Computed values

Calculations on Al₂B₃N₅ in C2 with PBEsol yield a mean atomic volume of 8 A^3/atom.

With PBEsol, we obtain for a (100)-oriented surface of ThFe₂CSi in Cmcm (t_film = 3.9 Å) a γ_surf of 2.3 J/m2.

With MACE-MPA-0+D3(BJ) (machine-learned potential), we obtain for a neutral N interstitial in Ge3N4 in I-43d (28-atom cell, Ge-rich) a ΔE_f of 3.6 eV.

Calculations on a (100)-oriented surface of TiMoGeSi₃ in C2 (t_film = 8.3 Å) with PBEsol yield an average distance from each atom to its closest neighbor of 2.516 Å, a height difference between the highest and lowest nuclei in the film of 6.568 Å and a min. internuclear distance of 2.457 Å.

Calculations on ordered Sn₀.₂₅Si₀.₂₅Ge₀.₅ in Cm with GFN1-xTB (tight binding) yield a mean atomic volume of 25 A^3/atom.

With PBE, we obtain for Al at the Si position (AlSi) in α-ZrSi (6.25% Al doping, -1.6% biaxial strain in the (001) plane) an electronic DOS in a window of about ±0.4 eV centered on the Fermi energy of 0.304 states/eV per atom.

With r2SCAN+D3(BJ), we obtain for a neutral Al monovacancy (VAl) in S-phase MgCuAl₂ (32-atom supercell) an electronic DOS in a window of about ±0.4 eV centered on the Fermi energy of 0.288 states/eV per atom.

With PET-MAD-S 1.6 (machine-learned potential), we obtain for Cs2SiF6 in Fm-3m a mean atomic volume of 19 A^3/atom. In the lab, it shows a volume of 19.52 Å³/atom (diffraction).

Calculations on neutral antisite S on the Se sublattice (SSe) in ordered WS₁.₅Se₀.₅ in Pmn2₁ (24-atom supercell) with PBE+D3(BJ) yield a mean radial shift ⟨Δr⟩ of the defect's first neighbours (negative if inward) of -0.023 Å and a max. displacement of host atoms of 0.023 Å.

With AM05, we obtain for the (110) surface of Li2ClF in P4/mmm (16.5 Å film) an EA of 0.8 eV.

With PBE0@PBE, we obtain for SiC in I4̄m2 (+1% biaxial strain in the (001) plane) a theoretical widest DOS gap near the Fermi level E_F of 2.713 eV and a theoretical HOMO-LUMO gap of 2.713 eV. In experiments on unstrained SiC (α, P63mc), the band gap is 3.0 eV (300 K).

With PBEsol, we obtain for Pd₄TeSeS₆ in P1 an enthalpy of formation of -0.3 eV atom⁻¹.

Calculations on Ba₂SrCaZr₄O₁₂ in I4/mmm with rigid-ion Morse (force field) (remark: doubtful: the cell and its end members may not have kept one structure) yield an energy of mixing ΔE_mix (reference states: BaSrZr₂O₆ and BaCaZr₂O₆, both in space group P4/mmm) of 0.404 meV per atom.

With PET-OMat-S (machine-learned potential), we obtain for CsRbTi₄C₂P₂ in I4mm a bulk elastic modulus of 47 GPa.

Calculations on SrAu2Se4 in I41/a with PBE0 yield a theoretical widest DOS gap near the Fermi level E_F of 1.593 eV and a theoretical HOMO-LUMO gap of 1.593 eV.

Calculations on a (001)-oriented surface of beta-Na₃SbS₄ (t_film = 14.2 Å) with HSE06@PBE yield an E_vac − E_VBM of 6.9 eV.

With PBE, we obtain for the (11-20) surface of Zn2SeTe in P3m1 (8.4 Å film) an average distance from each atom to its closest neighbor of 2.484 Å, a height difference between the highest and lowest nuclei in the film of 7.015 Å and a min. internuclear distance of 2.405 Å.

Calculations on a neutral S monovacancy (VS) (next to 1 Mg and 3 Sc) in scandium magnesium zinc sulfide (Sc₄MgZnS₈) in F4̄3m (28-site supercell, all Δμ = 0 relative to the elemental phases) with LDA (remark: doubtful: it includes the strain energy of another functional's geometry) yield a ΔE_f of 4.3 eV.

Calculations on In₄Ga₂As₃P₃ in P1 with rSCAN (remark: doubtful: it includes the strain energy of another functional's geometry) yield an energy of mixing ΔE_mix (reference states: In₂GaP₃ and In₂GaAs₃, both in space group Imm2) of 9.305 meV per atom.

Calculations on a (112̄0)-oriented surface of InBP₂ in R3m (t_film = 3.6 Å) with r2SCAN+rVV10 yield a theoretical minimum direct band gap of 1.435 eV.

Calculations on a (110)-oriented surface of NaCl-type HfC (t_film = 9.7 Å) with LDA yield an electronic DOS in a window of about ±0.2 eV centered on the Fermi energy of 0.322 states/eV per atom.

With PBE, we obtain for Zn₂SnGeO₆ in R3 a conduction-band effective mass of 0.19 m_e.

Calculations on a (110)-oriented surface of zinc-blende CdS in F4̄3m (t_film = 4.2 Å) with PBEsol yield an E_vac − E_VBM of 6.1 eV. In experiments on CdS (phase not stated), the ionisation energy is 6.7 eV (single crystal, (110) face, 1x1 surface).

With PBEsol, we obtain for a neutral Cu-on-Se antisite in LaCuOSe in P4/nmm (32-atom cell, from the pure elements) a ΔE_f of 3.6 eV.

With PET-OMat-S+D3(BJ) (machine-learned potential), we obtain for Cd₆Te₅Se in P31m an enthalpy of formation of -0.4 eV atom⁻¹.

With PBE, we obtain for a (110)-oriented surface of intermetallic ScAg₂Al in Fm3̄m (t_film = 6.9 Å) an electronic DOS in a window of about ±0.2 eV centered on the Fermi energy of 0.585 states/eV per atom.

With PBEsol, we obtain for InGaAl2Se6 in P1 a conduction-band effective mass of 0.16 m_e.

Calculations on the (110) surface of RuFe in Pm-3m (10.5 Å film) with LDA (VWN) yield a net magnetization of 1.5 Bohr magnetons per atom.

Calculations on a sheet of ordered Mo₀.₅W₀.₅S₂ with PBEsol yield an EA of 4.0 eV.

With MACE-MPA-0 (machine-learned potential), we obtain for In₂Al₈P₅As₅ in Cm an isotropic shear modulus μ (Hill approximation) of 36.32 GPa, a Young's modulus (Voigt–Reuss–Hill average) of 95.01 GPa, a maximum phonon frequency at Γ (simulation cell) of 418.3 cm-1, a Hill-averaged Poisson ratio of 0.308, a Vickers hardness predicted by an empirical model of 5.484 GPa and a polycrystalline P-wave velocity of 6.096 km s⁻¹.

Calculations on a neutral Cl monovacancy (VCl) in CaFCl in P4/nmm (+0.75% biaxial strain in the (001) plane, 24-atom supercell) with HSE06@PBE yield a theoretical widest DOS gap near the Fermi level E_F of 5.059 eV, a theoretical HOMO-LUMO gap of 1.071 eV and a highest spin magnetic moment among all atomic sites of 0.022 μB.

Calculations on the (110) surface of Si2SnGe in P4/mmm (8.2 Å film) with PET-OMAD-S (machine-learned potential) yield a γ_surf of 0.5 J/m2.